Computed values

When Sr2Nb5O9 (001) deposited on SrHfO3 (010) is calculated with r2SCAN+rVV10 (remark: this method failed a lab check: work of separation), the work of separation W_sep is 2.86 J/m^2.

When TiSi2 (021) [Cmcm] deposited on CaI2 (0001) is calculated with r2SCAN+rVV10 (remark: this method failed a lab check: work of separation), the work of separation W_sep is 0.224 J/m^2.

When I41/amd Sn(101) on I-42d ZnSnAs2(101) is calculated with r2SCAN+rVV10 with HSE06 band edges (remark: this method failed a lab check: a barrier's change between two metals on one substrate), the electron barrier height is 0.465 eV and the hole barrier height is 0.178 eV.

When Ir3Ta on amorphous HfO2 is calculated with r2SCAN with HSE06 band edges (remark: a learned potential made the glass; doubtful), the hole barrier height is 3.48 eV.

When Sn (110) deposited on Mg3P2O8 (011) is calculated with r2SCAN+rVV10, the shortest nearest-neighbor distance across the interface is 2.20 Å and the potential step due to the interface dipole is -0.111 eV.

When R-3m GaGeTe(0001) on F-43m CdS(111)B, fit 2 is calculated with r2SCAN+rVV10, the work of separation W_sep is 0.421 J/m^2, the shortest nearest-neighbor distance across the interface is 2.76 Å and the potential step due to the interface dipole is -0.492 eV.

We ran HSE06 on Sr2YTaO6 (strontium yttrium tantalate) in P2_1/c and found that its calculated energy band gap is 5.50 eV. As measured, it has an optical gap of 4.7 eV (at room temperature, from the onset of optical absorption).

When the (110) facet of Mn3FeCo4 in P4/mmm is calculated with r²SCAN, the surface energy is 2.50 J/m^2.